Simulation summary

- Co3FePdNi3 [#99]: GGA-PBEsol net magnetic moment 1.27 μB per atom
- Co5Al6 [#71], -0.8% uniaxial strain along [100]: HSE12s theoretical band gap 0.00 eV
- tetradymite-type Sb2SeTe2 [#166], -1% biaxial strain in the (11-20) plane: SCAN+rVV10 volume 30.3 Å³ per atom [observed: unstrained Sb2SeTe2 (R-3m): volume = 30.32 Å³/atom (302 K, diffraction)]
- Ne [#229]: SCAN (remark: doubtful) hole mass (harmonic mean over directions) 5.835 m_e